crystal, symmetry, system, theory, remark, result, measured
pyrope (Mg3Al2Si3O12), -, -, r2SCANh, -, ΔEf -3.14 eV per atom, "formation enthalpy = -6286.5 kJ/mol (pyrope, 298 K, assessed for consistency with phase equilibria)"
Hf2InC MAX phase, P63/mmc, -, r2SCANh, -, T_Debye 386 K, "Debye temperature = 330 K (211 MAX phase, calorimetric)"
TiBr4, Pa-3, -, r2SCAN meta-GGA, -, V/N 37.8 Å3/atom, volume = 35.67 Å³/atom (diffraction)
SbF3, "Ama2, no. 40", -, r2SCAN meta-GGA, -, cohesive energy E_coh 3.74 eV per atom, cohesive energy = 3.66 eV per atom (heats of formation)
wurtzite ZnS, "P6_3mc, no. 186", -, PBE0, -, static relative permittivity 8.2, ZnS (phase not stated): static permittivity = 8.3 (300 K)
spinel ZnSc2S4, -, -, vdW-DF2, -, calculated band gap 0.70 eV, "band gap = 2.07 eV (powder, diffuse reflectance)"
BeAlSiO4(OH), P21/c, on the r2SCAN+D4 structure, r2SCAN meta-GGA, -, clamped-ion dielectric permittivity ε(∞) 2.74, -
Zn2MoO4(SeO3), "P2_1, no. 4", on the r2SCAN structure, TASK, -, calculated direct band gap 4.52 eV, -
CoCO3, R-3c, -, LAK, -, elastic stiffness constant C33 160 GPa; elastic stiffness constant C44 49.7 GPa; elastic stiffness constant C66 62.3 GPa, -
monoclinic double perovskite Sr2InNbO6, -, -, HSE06 hybrid DFT, -, clamped-ion dielectric permittivity ε(∞) 4.10, -
B1 RbF, -, -, AM05, -, modulus of elasticity in shear (isotropic) 13.7 GPa; aggregate Young's modulus 34.5 GPa; polycrystalline Poisson's ratio ν 0.260; elastic stiffness constant C11 48.0 GPa; elastic stiffness constant C12 11.8 GPa; elastic stiffness constant C13 11.8 GPa, "shear modulus = 12.7 GPa (single crystal, Voigt-Reuss-Hill average of single-crystal constants), Young's modulus = 33.35 GPa (NaCl structure, polycrystal, 298 K, Voigt-Reuss-Hill average of single-crystal constants, from single-crystal elastic constants), Poisson's ratio = 0.303 (rock salt, single crystal, 300 K, Hill average from single-crystal constants, ultrasonic pulse), C11 = 57 GPa (rock salt, single crystal), C12 = 12.5 GPa (rock salt, single crystal)"
FeSi-type OsSi, P213, on the r2SCAN structure, HSE06 with spin-orbit coupling, -, calculated band gap 0.77 eV, band gap = 0.34 eV (direct)
CeNi2Al3, P6/mmm, -, r2SCAN+rVV10, -, Ce spin moment 0.54 μ_B, -
CsLiSO4, "Pnma, no. 62", -, r2SCAN meta-GGA, -, V/N 16.1 Å3/atom, volume = 16.25 Å³/atom (diffraction)
zinc blende AlP, -, -, "r2SCAN, at 300 K with vibrations", -, V/N 20.7 Å3/atom, -
NaI, "Fm-3m, no. 225", -, DFT (PBEsol), -, bulk modulus B 17 GPa, "bulk modulus = 15.01 GPa (rock salt, single crystal, 300 K, isothermal, converted from adiabatic, resonance)"
2H-SnS2, -, -, optB86b-vdW, -, lattice constant a 3.682 angstrom; unit cell dimension c 5.893 angstrom, "a = 3.65, c = 5.9 Å (1T layered)"
Mn3Al2Si3O12, Ia-3d, -, optB88-vdW, -, V/N 10.0 Å3/atom, "volume = 9.79 Å³/atom (261 K, diffraction)"
CrCl2, "Pnnm, no. 58", -, MS2, in its own antiferromagnetic order, magnetization M 0.00 μ_B/atom, -
perovskite SmScO3, -, -, rVV10, -, modulus of elasticity in shear (isotropic) 83.2 GPa; aggregate Young's modulus 214 GPa; polycrystalline Poisson's ratio ν 0.285; elastic stiffness constant C11 289 GPa; elastic stiffness constant C12 113 GPa; elastic stiffness constant C13 122 GPa, -
La4Cu6MnS10, P-1, -, SCAN, -, magnetization M 0.24 μ_B/atom, -
Ni3P, "I-4, no. 82", -, vdW-DF-cx, -, magnetization M 0.00 μ_B/atom, -
hP12-WB2, P63/mmc, -, r2SCAN0, -, V/N 9.0 Å3/atom, volume = 8.91 Å³/atom (diffraction)
fluorite-type AuGa2, -, -, DFT (PBE), -, modulus of elasticity in shear (isotropic) 17.1 GPa; aggregate Young's modulus 47.4 GPa; polycrystalline Poisson's ratio ν 0.384; elastic stiffness constant C11 82.8 GPa; elastic stiffness constant C12 61.1 GPa; elastic stiffness constant C13 61.1 GPa, -